Relaxed structures from a DFT study of H on P's site in BP (F-43m); H relaxed off the site

They can include metastable forms, forms that only their symmetry keeps from distorting, and reference structures, such as a clean host or a free molecule. Many lattices were held, and may come from another functional.

A supercell with the defect (32 B, 1 H and 31 P atoms, charge -1, net moment 1 μB), relaxed in r2SCAN:
64
Lattice="0 9.0641 0 -9.0641 0 0 0 0 9.0641" pbc="T T T"
B -4.54 0.001 0.009
B -2.261 2.265 0.003
B -4.535 4.531 0.011
B -0.001 4.535 0
B -6.798 6.804 0.006
B -2.267 6.801 0.01
P -3.399 1.134 1.133
P -5.687 3.384 1.135
P -1.126 3.399 1.135
P -7.931 5.667 1.133
P -3.402 5.668 1.134
P -5.664 7.928 1.148
P -1.113 7.949 1.129
H -7.471 0.634 1.634
B -2.257 0.006 2.262
B -4.54 2.258 2.267
B -6.799 4.532 2.268
B -2.272 4.539 2.255
B -9.057 6.805 2.267
B -4.527 6.796 2.263
B -6.764 9.02 2.312
B -0.096 2.386 2.36
P -5.664 1.12 3.404
P -1.113 1.139 3.382
P -7.933 3.396 3.392
P -3.398 3.395 3.392
P -5.664 5.664 3.4
P -1.129 5.665 3.393
P -7.917 7.922 3.41
P -3.393 7.935 3.397
B -9.057 0 4.527
B -4.527 0.004 4.536
B -6.798 2.262 4.528
B -2.267 2.258 4.531
B -9.054 4.539 4.535
B -4.531 4.528 4.533
B -6.8 6.791 4.541
B -2.261 6.8 4.531
P -7.931 1.134 5.664
P -3.402 1.133 5.664
P -5.671 3.396 5.668
P -1.131 3.398 5.661
P -7.931 5.667 5.665
P -3.398 5.665 5.666
P -5.664 7.932 5.668
P -1.129 7.939 5.666
B -6.799 0 6.799
B -2.272 0.013 6.792
B -4.535 2.257 6.8
B -0.001 2.267 6.796
B -6.81 4.538 6.794
B -2.265 4.531 6.801
B -9.054 6.797 6.793
B -4.531 6.799 6.804
P -5.688 1.133 7.948
P -1.126 1.133 7.933
P -7.937 3.398 7.934
P -3.402 3.395 7.937
P -5.671 5.663 7.936
P -1.131 5.671 7.934
P -7.933 7.94 7.935
P -3.398 7.939 7.936
B -0.096 8.972 8.945
B -6.732 2.366 8.966

A supercell with the defect (108 B, 1 H and 107 P atoms, charge -1, net moment 1 μB), relaxed in r2SCAN:
216
Lattice="0 13.5962 0 -13.5962 0 0 0 0 13.5962" pbc="T T T"
B -9.076 -0.001 0.008
B -4.53 0.002 0.001
B -6.801 2.264 0.002
B -2.257 2.266 0
B -9.069 4.53 0.011
B -4.533 4.532 -0.001
B -11.332 6.798 0.001
B -6.799 6.799 0.002
B -9.065 9.065 0
B -4.535 9.065 0.001
B 0.001 9.066 0.001
B -11.329 11.335 0.004
B -6.8 11.332 0
B -2.264 11.33 0.01
P -7.939 1.132 1.134
P -3.392 1.135 1.131
P -10.221 3.384 1.134
P -5.666 3.398 1.133
P -1.125 3.4 1.133
P -12.465 5.663 1.133
P -7.932 5.665 1.133
P -3.406 5.672 1.132
P -10.198 7.931 1.134
P -5.667 7.932 1.133
P -1.133 7.932 1.132
P -12.462 10.2 1.133
P -7.928 10.194 1.135
P -3.4 10.196 1.131
P -10.197 12.456 1.148
P -5.665 12.465 1.133
P -1.112 12.479 1.128
H -12.007 0.628 1.638
B -6.8 0 2.266
B -2.253 0.007 2.26
B -9.076 2.259 2.267
B -4.53 2.266 2.264
B -11.333 4.533 2.267
B -6.8 4.531 2.266
B -2.272 4.542 2.254
B -9.063 6.798 2.267
B -4.536 6.802 2.264
B 0 6.799 2.265
B -11.329 9.065 2.266
B -6.796 9.064 2.265
B -2.266 9.066 2.265
B -13.587 11.336 2.267
B -9.058 11.323 2.263
B -4.529 11.333 2.265
B -11.296 13.547 2.315
B -0.096 2.392 2.363
P -10.197 1.119 3.406
P -5.665 1.133 3.397
P -1.112 1.139 3.383
P -12.464 3.399 3.394
P -7.938 3.396 3.395
P -3.393 3.397 3.395
P -10.2 5.664 3.397
P -5.665 5.663 3.398
P -1.131 5.662 3.397
P -12.463 7.931 3.399
P -7.93 7.93 3.4
P -3.399 7.931 3.398
P -10.195 10.195 3.402
P -5.663 10.198 3.399
P -1.13 10.201 3.394
P -12.449 12.45 3.413
P -7.931 12.462 3.401
P -3.391 12.469 3.393
B -13.587 -0.001 4.526
B -9.058 0.003 4.54
B -4.529 0.001 4.53
B -11.329 2.263 4.527
B -6.8 2.266 4.53
B -2.264 2.257 4.532
B -13.585 4.541 4.54
B -9.066 4.532 4.531
B -4.529 4.53 4.529
B -11.329 6.799 4.533
B -6.797 6.797 4.532
B -2.264 6.797 4.529
B -9.062 9.062 4.533
B -4.53 9.065 4.531
B 0 9.066 4.531
B -11.332 11.317 4.545
B -6.796 11.33 4.532
B -2.263 11.333 4.529
P -12.462 1.133 5.662
P -7.928 1.131 5.669
P -3.401 1.135 5.666
P -10.201 3.397 5.662
P -5.666 3.398 5.663
P -1.13 3.397 5.661
P -12.463 5.671 5.671
P -7.932 5.663 5.665
P -3.398 5.664 5.663
P -10.197 7.93 5.667
P -5.664 7.931 5.665
P -1.133 7.932 5.664
P -12.461 10.191 5.672
P -7.93 10.197 5.666
P -3.397 10.199 5.663
P -10.195 12.46 5.667
P -5.663 12.464 5.664
P -1.13 12.468 5.661
B -11.329 0 6.797
B -6.796 0.001 6.799
B -2.266 0.001 6.797
B -9.065 2.266 6.797
B -4.535 2.265 6.798
B 0.001 2.266 6.797
B -11.33 4.533 6.799
B -6.799 4.531 6.798
B -2.265 4.531 6.795
B -9.064 6.797 6.799
B -4.531 6.798 6.797
B 0.001 6.803 6.8
B -11.331 9.061 6.802
B -6.797 9.064 6.799
B -2.265 9.066 6.797
B -9.062 11.329 6.8
B -4.53 11.331 6.797
B 0 11.331 6.797
P -10.198 1.133 7.932
P -5.667 1.134 7.931
P -1.133 1.134 7.93
P -12.464 3.399 7.931
P -7.933 3.398 7.932
P -3.4 3.399 7.929
P -10.198 5.664 7.933
P -5.666 5.664 7.931
P -1.134 5.666 7.929
P -12.463 7.931 7.931
P -7.932 7.93 7.932
P -3.399 7.932 7.931
P -10.197 10.196 7.932
P -5.664 10.198 7.932
P -1.133 10.199 7.931
P -12.463 12.464 7.931
P -7.93 12.463 7.932
P -3.399 12.465 7.931
B -9.063 0 9.064
B -4.536 0.002 9.06
B 0 0.002 9.063
B -11.332 2.265 9.064
B -6.799 2.265 9.064
B -2.268 2.268 9.061
B -9.067 4.53 9.067
B -4.533 4.532 9.064
B -0.002 4.534 9.062
B -11.332 6.801 9.062
B -6.799 6.797 9.066
B -2.267 6.799 9.064
B -9.064 9.064 9.066
B -4.531 9.065 9.065
B 0.001 9.062 9.06
B -11.329 11.33 9.063
B -6.797 11.33 9.066
B -2.264 11.333 9.065
P -12.465 1.134 10.199
P -7.932 1.133 10.197
P -3.406 1.134 10.191
P -10.203 3.396 10.203
P -5.668 3.398 10.199
P -1.134 3.399 10.197
P -12.465 5.671 10.192
P -7.934 5.662 10.2
P -3.4 5.665 10.197
P -10.198 7.929 10.199
P -5.666 7.931 10.198
P -1.134 7.933 10.197
P -12.463 10.191 10.191
P -7.932 10.198 10.199
P -3.398 10.2 10.199
P -10.2 12.465 10.199
P -5.665 12.464 10.199
P -1.131 12.466 10.2
B -11.333 -0.001 11.33
B -6.8 0.001 11.331
B -2.272 0.012 11.321
B -9.068 2.255 11.332
B -4.533 2.267 11.33
B -0.002 2.268 11.327
B -11.343 4.539 11.323
B -6.803 4.529 11.333
B -2.266 4.533 11.329
B -9.067 6.795 11.333
B -4.533 6.798 11.331
B -0.002 6.801 11.328
B -11.33 9.064 11.329
B -6.799 9.065 11.331
B -2.265 9.068 11.332
B -13.585 11.323 11.322
B -9.066 11.332 11.331
B -4.529 11.333 11.333
P -10.221 1.132 12.478
P -5.666 1.133 12.465
P -1.125 1.133 12.463
P -12.471 3.398 12.465
P -7.94 3.394 12.468
P -3.395 3.397 12.465
P -10.203 5.66 12.466
P -5.668 5.663 12.464
P -1.134 5.666 12.464
P -12.464 7.932 12.464
P -7.933 7.93 12.464
P -3.4 7.933 12.463
P -10.201 10.2 12.465
P -5.666 10.199 12.464
P -1.13 10.202 12.465
P -12.464 12.468 12.464
P -7.938 12.468 12.467
P -3.393 12.467 12.466
B -11.265 2.367 13.496
B -0.096 13.5 13.47
B -0.002 4.535 13.594
B -2.268 6.801 13.595

A supercell with the defect (32 B, 1 H and 31 P atoms, charge -1, net moment 1 μB), relaxed in HSE06 with r2SCAN's correction to the forces for the k-mesh:
64
Lattice="0 9.0329 0 -9.0329 0 0 0 0 9.0329" pbc="T T T"
B -4.525 0.002 0.007
B -2.253 2.259 0
B -4.521 4.516 0.009
B -6.774 6.782 0.003
B -2.258 6.78 0.008
P -3.389 1.129 1.13
P -5.672 3.37 1.133
P -1.125 3.387 1.13
P -7.906 5.647 1.13
P -3.393 5.647 1.131
P -5.646 7.898 1.145
P -1.111 7.921 1.126
H -7.454 0.625 1.634
B -2.264 4.525 2.245
B -2.248 0.007 2.252
B -4.525 2.252 2.257
B -0.088 2.377 2.342
B -6.775 4.519 2.258
B -9.025 6.783 2.258
B -4.51 6.773 2.254
B -6.74 8.986 2.306
P -5.646 1.114 3.394
P -1.111 1.133 3.371
P -7.907 3.385 3.381
P -3.389 3.382 3.381
P -5.646 5.643 3.389
P -1.128 5.644 3.382
P -7.892 7.891 3.401
P -3.383 7.906 3.386
B -9.025 0.001 4.509
B -4.51 0.005 4.519
B -6.774 2.256 4.51
B -2.258 2.251 4.512
B -9.023 4.525 4.517
B -4.515 4.513 4.515
B -6.775 6.767 4.525
B -2.252 6.778 4.514
P -7.906 1.129 5.645
P -3.393 1.128 5.645
P -5.654 3.383 5.65
P -1.13 3.385 5.64
P -7.906 5.645 5.647
P -3.388 5.645 5.647
P -5.646 7.903 5.649
P -1.128 7.91 5.648
B -6.775 0.001 6.772
B -2.264 0.014 6.767
B -4.521 2.25 6.776
B -0.002 2.261 6.769
B -6.786 4.523 6.769
B -2.257 4.517 6.775
B -9.023 6.775 6.767
B -4.515 6.776 6.779
P -5.672 1.126 7.922
P -1.125 1.129 7.905
P -7.915 3.386 7.906
P -3.393 3.382 7.91
P -5.654 5.642 7.909
P -1.13 5.652 7.907
P -7.907 7.911 7.907
P -3.389 7.911 7.91
B -6.719 2.352 8.939
B -0.088 8.95 8.915
B -0.002 4.523 9.031

A supercell with the defect (32 B, 1 H and 31 P atoms, charge -1, net moment 1 μB), relaxed in PBEsol with r2SCAN's correction to the forces for the k-mesh:
64
Lattice="0 9.0421 0 -9.0421 0 0 0 0 9.0421" pbc="T T T"
B -4.528 0 0.007
B -4.53 4.527 0.006
B -6.781 6.797 0.015
B -2.26 6.791 0.008
P -3.399 1.13 1.132
P -5.675 3.371 1.128
P -1.139 3.383 1.118
P -3.394 5.65 1.13
P -7.918 5.652 1.131
P -1.122 7.938 1.139
P -5.632 7.895 1.154
H -7.351 0.654 1.607
B -2.267 4.527 2.245
B -4.528 2.254 2.261
B -0.099 2.309 2.273
B -6.785 4.516 2.253
B -9.034 6.794 2.26
B -4.51 6.767 2.262
B -6.708 8.99 2.313
B -2.274 9.038 2.265
P -7.91 3.339 3.338
P -5.632 1.107 3.408
P -1.122 1.122 3.365
P -3.392 3.387 3.383
P -5.66 5.642 3.393
P -1.128 5.647 3.38
P -7.895 7.91 3.394
P -3.393 7.903 3.401
B -9.034 0.002 4.509
B -6.781 2.246 4.507
B -2.261 2.253 4.512
B -9.036 4.509 4.501
B -4.525 4.515 4.519
B -6.787 6.777 4.526
B -2.252 6.779 4.524
B -4.51 9.041 4.537
P -1.131 3.386 5.644
P -7.917 5.654 5.65
P -7.918 1.13 5.652
P -3.394 1.131 5.654
P -5.669 3.386 5.652
P -3.397 5.65 5.654
P -5.66 7.911 5.661
P -1.128 7.923 5.657
B -6.785 0.009 6.787
B -2.267 0.017 6.776
B -4.53 2.255 6.777
B -0.002 2.266 6.779
B -6.798 4.529 6.775
B -2.262 4.524 6.779
B -9.036 6.802 6.794
B -4.525 6.784 6.788
P -5.675 1.133 7.932
P -1.139 1.143 7.92
P -7.916 3.385 7.919
P -3.41 3.392 7.911
P -5.669 5.652 7.918
P -1.131 5.659 7.917
P -3.392 7.92 7.917
P -7.91 7.966 7.964
B -2.278 2.27 9.033
B -6.716 2.352 8.951
B -0.002 4.524 9.037
B -0.099 9.03 8.995
